Simulation summary

chalcopyrite CuAlS2, (110) surface, slab thickness = 7.6 Å
functional: HSEsol
electron affinity χ: 3.56 eV

Bi2Sb2S3Te2Se (Cm), two-dimensional (2D) nanosheet, 2-layer slab
functional: HSE06@PBE
remark: doubtful
electron affinity χ: 4.21 eV

cubic K3Sb (Fm-3m), (110) surface, slab thickness = 11.9 Å
functional: PW91
electron affinity χ: 2.25 eV
experiment: K3Sb (cubic, Fm-3m): electron affinity 0.9 eV (p-type photocathode)

MgZnSe2 (R3m), (11-20) surface, slab thickness = 16.6 Å
functional: PBEsol
electron affinity χ: 4.09 eV

beta-cristobalite SiO2 (I-42d), (110) surface, 7.1 Å film
functional: r²SCAN+D4
electron affinity χ: 4.04 eV
experiment: SiO2 (amorphous): electron affinity 0.9 eV (298 K)

orthorhombic GeS (Pnma), sheet, 1 layer
functional: PBE0@PBE
electron affinity χ: 2.72 eV
experiment: GeS (Pnma): electron affinity 4.11 eV (photoemission ionisation energy minus band gap)

WTe2, two-dimensional (2D) nanosheet
functional: PBE
electron affinity χ: 3.40 eV

AgGaSeTe (P3m1), (11-20) surface, slab thickness = 3.8 Å
functional: PBE+D3(BJ)
electron affinity χ: 3.90 eV